Computed values

According to rev-vdW-DF2, monoclinic MnSbS3 in C2/m, monoclinic (remark: doubtful) has a m_e* of 0.70 m₀.
According to r²SCAN, NbZr3O8 in R-3m (remark: doubtful) has a DOS within ~0.4 eV of E_F of 0.319 states/eV per atom.
Experiment gives CuSe (P63/mmc) a volume of 19.31 Å³/atom (diffraction). At the GGA-PBEsol level, hexagonal CuSe in P6_3mc, hexagonal shows a V/N of 20 Å^3/atom.
According to revPBE, rhombohedral Li2TaSbO6 in R3, rhombohedral has a m_e* of 0.67 m₀.
According to r²SCAN+D3(BJ), trigonal Cd4Zn2S5Te in P3m1, trigonal has a m_e* of 0.15 m₀.
At the PBE+SOC level, tetragonal Mg7La in P4/mmm, tetragonal ((001) biaxial strain, ε = +1%) shows a D(E_F) of 0.547 states/eV per atom.
At the GGA-PBEsol level, trigonal WTa2 in P-3m1, trigonal shows a mass density of 17.34 g/cm³, a mean NN distance of 2.763 angstrom, a unit-cell edge length a of 3.047 angstrom, a c of 13.00 angstrom and an average distance from the Ta site to its 12 nearest neighbors of 2.930 angstrom.
According to TPSS, tetragonal TaBi2SbO10 in P4mm, tetragonal (at p = 4.5 GPa) has a DOS within ~0.4 eV of E_F of 0.175 states/eV per atom.
At the GGA-PBEsol level, cubic Fe3Sn in Fm-3m, cubic shows a mass density of 9.192 g/cm³, a mean NN distance of 2.561 angstrom, a unit-cell edge length a of 5.914 angstrom and an average distance from the Sn site to its 8 nearest neighbors of 2.561 angstrom.
When unstrained NiAl (CsCl structure, Pm-3m) is measured, the band gap is 0 eV (metallic, no gap). According to r²SCAN, β-NiAl (uniaxial [001] strain of -2.4%, laterally clamped) has a calculated band gap of 0.0 eV.
At the PET-OMat-S (machine-learned potential) level, SrSi2 in P4132 (-1.5% biaxial strain in the (111) plane) shows an energy relative to the unstrained structure of 4.377 meV atom⁻¹ and an average of the two in-plane principal stresses (tension taken as positive) of -2.000 GPa.
At the GGA-PBE level, orthorhombic WCrGe2Si2 in Amm2, orthorhombic ((001) biaxial strain, ε = +3%) shows a longest W–X distance (X = first-shell neighbor) of 2.713 angstrom and an ε_⊥ (normal to the (001) plane) of -1.177 %.
According to PET-MAD-S 1.6 (machine-learned potential), AuCuGe2 in P-3m1 (-1% biaxial strain in the (10-10) plane) has a V/N of 17 Å^3/atom.
At the LDA level, a 2D sheet of GeSb2Te4 (+4% uniaxial strain along the shortest lattice vector, other dimensions fixed) (remark: doubtful) shows a CBM depth below vacuum of 4.9 eV.
Measurements on Ge (Fd-3m) at ambient pressure find a volume of 22.63 Å³/atom (diffraction). According to GFN1-xTB (tight binding), Ge in R-3 (at 8 GPa) has a V/N of 20 Å^3/atom.
At the GGA-PBEsol level, Hf3TiO8 in P-43m (remark: doubtful: two programs disagree under PBEsol) shows a low-frequency dielectric constant of 31.